DFT results

Calculations on Mn2TiV2O8 [No. 14] with r2SCAN meta-GGA yield a max. atomic spin moment m_s of 4.400 μ_B.
With DFT-LDA, we obtain for ordered Tm2Mg0.5Hg0.5S4 [No. 216] a max. atomic spin moment m_s of 1.595 μ_B.
With r2SCAN meta-GGA, we obtain for Pb2FeTaO6 [Fm-3m] (+1% uniaxial strain along [111]) (remark: not the ground state) a max. atomic spin moment m_s of 3.966 μ_B, an energy relative to the unstrained structure of 0.962 meV/atom and a uniaxial stress σ (positive in tension) of 2.335 GPa. Experimentally, unstrained Pb2FeTaO6 (alloy, R3m) has an ordered moment of 3.08 μB (for Fe, 10 K, neutron powder diffraction).
With DFT (PBEsol), we obtain for fcc Ni (ferromagnetic (001) planes stacked antiferromagnetically) a max. atomic spin moment m_s of 0.000 μ_B and an energy with respect to the ferromagnetically initialized state of 51.72 meV per Ni atom. In the lab, Ni (Fm-3m) shows an ordered moment of 0.6 μB (for Ni, reduced to saturation at 0 K).
Calculations on AgMnFeF6 [P321] with r2SCAN meta-GGA yield a max. atomic spin moment m_s of 4.580 μ_B.
With PBE+U, we obtain for RbLuV2O7 [No. 123] a max. atomic spin moment m_s of 0.000 μ_B.
With HSE06 hybrid DFT, we obtain for Li2MnN2 [No. 164] a max. atomic spin moment m_s of 2.803 μ_B.
Calculations on RbYCr2O6 [No. 123] (ferromagnetic (110) planes stacked antiferromagnetically) with HSE06 hybrid DFT yield a max. atomic spin moment m_s of 1.790 μ_B.